Calculated properties

Formula & Symmetry & Case & Theory & Remark & Result & observed \\
\hline
MgCd$_2$Be$_2$Te$_5$ & I$\bar{4}$m2, tetragonal & - & r2SCAN+D3(BJ) & - & calculated bandgap energy 2.11 eV & - \\
Y$_4$Te$_3$ & R$\bar{3}$m, rhombohedral & - & r²SCAN & - & calculated bandgap energy 0.00 eV & - \\
SrMgIn2 & Fm-3m & - & SOGGA11 & - & lowest zone-centre optic mode frequency (negative when imaginary) 59.84 1/cm & - \\
YGe$_2$TaO$_8$ & I$\bar{4}$m2, tetragonal & - & r²SCAN & - & V/N 11.9 A^3/atom & - \\
ordered In$_{0.5}$Ga$_{0.5}$S & P2$_1$/m, monoclinic & - & TASK & - & hole effective mass m$_h$* harmonically averaged over directions 1.066 m₀ & - \\
ordered Ta$_{1.5}$Nb$_{2.5}$Au & Amm2, orthorhombic & under an applied pressure of 8 GPa & HISS & - & mean density of states in a window of roughly ±0.2 eV centred on E$_F$ 0.667 states/eV per atom & - \\
ordered In$_{0.4}$Ga$_{0.2}$Al$_{0.4}$P & I$\bar{4}$m2, tetragonal & - & r2SCAN+D3(BJ)-ATM & - & calculated bandgap energy 1.84 eV & - \\
Sb$_2$S$_2$Te & R$\bar{3}$m, rhombohedral & biaxial ε$_∥$ = -1.5%, (0001) plane & PBEsol+D3 & - & elastic strain energy 3.453 meV atom⁻¹; average in-plane stress (tensile positive) -1.464 GPa & - \\
TiTa$_3$Si$_2$ & Fmm2, orthorhombic & biaxial ε$_∥$ = +1.5%, (001) plane & HSE & - & V/N 16.1 A^3/atom & - \\
AgAlGeSe2S2 & C2 & - & LDA & - & enthalpy of formation -0.54 eV per atom & - \\
WPt$_5$ & P$\bar{6}$2m, hexagonal & +1% strain applied along the [1$\bar{1}$00] axis & GGA-PBEsol & - & V/N 15.1 A^3/atom & - \\
SrMg$_5$Sb$_4$ & P$\bar{3}$m1, trigonal & - & PET-OMat-S+D3(BJ) (machine-learned potential) & without LO-TO splitting & highest Γ-point phonon frequency 256 1/cm & - \\
TaAu$_6$Al & P4/mmm, tetragonal & - & HSE & - & V/N 17.4 A^3/atom & - \\
LaSb$_2$B$_2$N & I4/mmm, tetragonal & - & PET-OMAD-S (machine-learned potential) & - & enthalpy of formation -0.09 eV per atom & - \\
CoPt$_2$Ni & P2/m, monoclinic & biaxial ε$_∥$ = +1.2%, (001) plane & SevenNet-l3i5 (machine-learned potential) & - & lowest zone-centre optic mode frequency (negative when imaginary) 41.82 1/cm & - \\
TaPt$_5$ & Cmmm, orthorhombic & under an applied pressure of 8 GPa & HSE & - & mean density of states in a window of roughly ±0.2 eV centred on E$_F$ 0.544 states/eV per atom & - \\
RbMgZnBO$_3$Br$_2$ & R3, rhombohedral & - & r²SCAN & doubtful & hole effective mass m$_h$* harmonically averaged over directions 2.224 m₀ & - \\
ordered AlP$_{0.625}$Sb$_{0.375}$ & Pm, monoclinic & biaxial ε$_∥$ = +0.75%, (010) plane & GGA-PBEsol & - & elastic strain energy 1.151 meV atom⁻¹; average in-plane stress (tensile positive) 1.051 GPa & - \\
w-BN & P63mc & -1.5% uniaxial strain along [11-20] & DD-r2SCANH & - & calculated lowest direct band-gap energy E$_{dir}$ 10.81 eV & BN (hexagonal (layered), P63/mmc): smallest direct gap = 6.42 eV (film, 300 K, photocurrent excitation spectroscopy) \\
ordered Sc$_{0.5}$In$_{0.25}$Al$_{0.25}$N & P3m1, trigonal & - & r²SCAN & - & calculated lowest direct band-gap energy E$_{dir}$ 2.110 eV & - \\
HfTiMoNi & F$\bar{4}$3m, cubic & - & GGA-PBEsol & - & enthalpy of formation -0.25 eV per atom & - \\
HfTiIn & P4/nmm & - & PET-OMat-S (machine-learned potential) & - & V/N 21.6 A^3/atom & - \\
FrNa2AsS4 & I-42m & +2.25% biaxial strain in the (100) plane & r²SCAN & - & elastic strain energy 3.266 meV atom⁻¹; average in-plane stress (tensile positive) 0.767 GPa & - \\
Zr3SSeTe4 & P3m1 & - & rVV10 & - & V/N 29.1 A^3/atom & - \\